Computed values

Experiment gives MoP (P-6m2) a volume of 14.35 Å³/atom (diffraction). With r2SCAN, we obtain for MoP (P-6m2) a mean atomic volume of 14.4 Å^3/atom.